- KY(CO3)2 in C2/c: DFT-r2SCAN dNN(C–O) 1.26 Å, dNN(Y–O) 2.27 Å, dNN(K–O) 2.78 Å
- Sc2Mg2Cu2AgZn in #115: DFT-r2SCAN mean Sc Bader volume 11.8 Å³, mean Mg Bader volume 6.1 Å³, mean Cu Bader volume 24.0 Å³, mean Ag Bader volume 27.8 Å³, mean Zn Bader volume 25.2 Å³
- LiMnFeF6 in #150: r²SCAN+U mean net atomic charge of Li from Bader analysis 0.93 e, mean net atomic charge of Mn from Bader analysis 1.69 e, mean net atomic charge of Fe from Bader analysis 2.12 e, mean net atomic charge of F from Bader analysis -0.79 e
- CsYSnI6 in #149: r²SCAN+rVV10 shifted to the HSE06 gap direct optical absorption onset E_onset at 1 μm⁻¹ 3.43 eV, calculated absorption onset relative to the band gap 0.00 eV, direct optical absorption onset E_onset at 10 μm⁻¹ 3.50 eV, direct contribution to the absorption coefficient at 589 nm 0.00 per μm, photovoltaic efficiency limit of a 0.5 μm film from direct optical transitions 1.5 %
- LaNiRhAsP in #129: DFT-r2SCAN dNN(Ni–P) 2.29 Å, dNN(Ni–As) 2.41 Å, dNN(Rh–P) 2.47 Å, dNN(La–As) 3.16 Å
- BaPtInSn2 in Imm2: DFT-r2SCAN G 26.1 GPa, modulus of elasticity in tension 69.0 GPa, Poisson's ratio 0.32, density 8.39 g/cm³, B 64.6 GPa, AU 0.06
- La2Mg12Ag5 in #166: DFT-r2SCAN D(EF) 0.53 per eV per atom
- Ca4RhAu in #15: DFT-r2SCAN energy width ΔE of the hyperbolic window 0.00 eV, mean imaginary part of the interband dielectric function from 800 to 2500 nm 33
- K2Ti(IO3)6 in #148: DFT-r2SCAN main component Vzz of the EFG tensor at K 1.38 ×10²¹ V/m², electric field gradient asymmetry η at the potassium nucleus 0.00, absolute value of eQV_zz/h at the potassium nucleus 2.01 MHz, highest K NQR frequency 1.01 MHz, main component Vzz of the EFG tensor at Ti -0.28 ×10²¹ V/m², electric field gradient asymmetry η at the titanium nucleus 0.00
- MnAg7 in #225: DFT-r2SCAN nearest-neighbour spacing d(Ag–Ag) 2.90 Å, dNN(Mn–Ag) 2.90 Å
- tondiite (Cu3Mg(OH)6Cl2): DFT-r2SCAN density of states effective mass for electrons 19 m0, CB effective density of states at 300 K 2.1e+21 cm⁻³, energy offset of the next same-spin conduction band 0.20 eV, hole eff. mass 13 m0, hole density-of-states effective mass 9.4 m0, NV (300 K) 7.3e+20 cm⁻³
- TiV2Mo6 in #12: DFT-r2SCAN G 86.3 GPa, modulus of elasticity in tension 231 GPa, Poisson's ratio 0.34, density 8.88 g/cm³, B 235 GPa, AU 0.65
- Ba3Zn3In2 in #63: DFT-r2SCAN n(Ba 5p) per atom summed over filled states 6.0, barium 5p band centre (filled states only, Fermi level at zero) -14.03 eV, n(Zn 3d) per atom summed over filled states 10, zinc 3d band centre (filled states only, Fermi level at zero) -7.18 eV, n(In 5s) per atom summed over filled states 1.7, indium 5s band centre (filled states only, Fermi level at zero) -5.16 eV
- ScNi4Ge2 in #136: DFT-r2SCAN (remark: metallic, and in good metals electrons carry most of the heat) ratio of bulk modulus to shear modulus 2.74, vl 5.67 km/s, shear-wave speed cs 2.81 km/s, average sound velocity 3.15 km/s, θ_Debye 398 K, minimum lattice thermal conductivity 1.1 W m⁻¹ K⁻¹
- HfTiCSe in #187: DFT-r2SCAN heat of formation -1.25 eV/atom
- wurtz-stannite Cu2FeSiS4: DFT-r2SCAN antiferromagnetic-to-paramagnetic transition temperature 19 K, molecular-field ordering temperature 28 K, paramagnetic Curie temperature θp -32 K, spin-wave bandwidth 4.0 meV, spin-wave velocity vsw (maximum) 2.6 km/s, lowest magnon propagation speed 1.6 km/s [lab value: Néel temperature 14 K (from the magnetic susceptibility, on a powder), Curie-Weiss temperature -19.5 K (from the magnetic susceptibility, on a polycrystal)]
- C17H18O4 in #9: r²SCAN+rVV10 conduction-band effective mass 2.80 m0
- La3Au4Si4 in #71: DFT-r2SCAN R(450 nm) 43 %, R(550 nm) 47 %, R(633 nm) 47 %, R(650 nm) 47 %
- LiPt2 in #227: DFT-r2SCAN ωp 5.75 eV, rms electron group velocity at EF 7.88 ×10⁵ m/s, product of electrical resistivity ρ and carrier mean free path λ 12.5 ×10⁻¹⁶ Ω m²
- NiRh2Ir9 in #123: DFT-r2SCAN mean Ni Bader volume 9.5 Å³, mean Rh Bader volume 12.6 Å³, mean Ir Bader volume 14.7 Å³
- PtCr2Te6 in #162: r²SCAN+rVV10 D(EF) 0.44 per eV per atom
- thallium(I) iodate (TlIO3) in #160: DFT-r2SCAN G 14.6 GPa, modulus of elasticity in tension 37.2 GPa, Poisson's ratio 0.27, density 6.79 g/cm³, B 25.9 GPa, AU 0.48 [lab value: density 6.8 g/cm³ (trigonal)]
- Ta3CrAl2C2 in #156: DFT-r2SCAN n(Ta 5d) per atom summed over filled states 3.9, tantalum 5d band centre (filled states only, Fermi level at zero) -3.50 eV, n(Cr 3d) per atom summed over filled states 5.0, chromium 3d band centre (filled states only, Fermi level at zero) -2.45 eV, n(Al 3p) per atom summed over filled states 2.2, aluminum 3p band centre (filled states only, Fermi level at zero) -3.40 eV
- Ca2AgGaN in #11: DFT-r2SCAN mean Ca Bader volume 14.6 Å³, mean Ag Bader volume 32.9 Å³, mean Ga Bader volume 18.2 Å³, mean N Bader volume 18.1 Å³
- Ba3(BO3)(PO4) in #186: DFT-r2SCAN G 28.5 GPa, modulus of elasticity in tension 75.1 GPa, Poisson's ratio 0.32, density 4.83 g/cm³, B 69.4 GPa, AU 0.41 [lab value: density 4.883 g/cm³ (hexagonal, calculated from X-ray cell)]
- Pd12GaSn3 in P4/mmm: DFT-r2SCAN product of resistivity and electron mean free path along the least favourable axis 18.6 ×10⁻¹⁶ Ω m²
- NaAgMnTe3 in #11: r²SCAN+rVV10 D(EF) 0.32 per eV per atom
- Fr3AmF8 in I4/mmm: DFT-r2SCAN dNN(Am–F) 2.19 Å, dNN(Fr–F) 3.08 Å
- YAlSe3 in #6: r²SCAN+rVV10 C11 46.8 GPa, C12 11.8 GPa, C13 19.5 GPa, C22 102 GPa, C23 13.6 GPa, C33 69.7 GPa
- Ba3U2O7 in C2: r²SCAN+U shifted to the HSE06 gap calculated absorption onset relative to the band gap 0.42 eV, direct optical absorption onset E_onset at 10 μm⁻¹ 5.65 eV, direct contribution to the absorption coefficient at 589 nm 1.8 per μm, photovoltaic efficiency limit of a 0.5 μm film from direct optical transitions 18.5 %
- LaIr2GaGe in #129: DFT-r2SCAN G 47.4 GPa, modulus of elasticity in tension 129 GPa, Poisson's ratio 0.36, density 11.8 g/cm³, B 155 GPa, AU 0.23
- Ti2Ga3 in #83: DFT-r2SCAN nearest-neighbour spacing d(Ga–Ga) 2.62 Å, dNN(Ti–Ga) 2.63 Å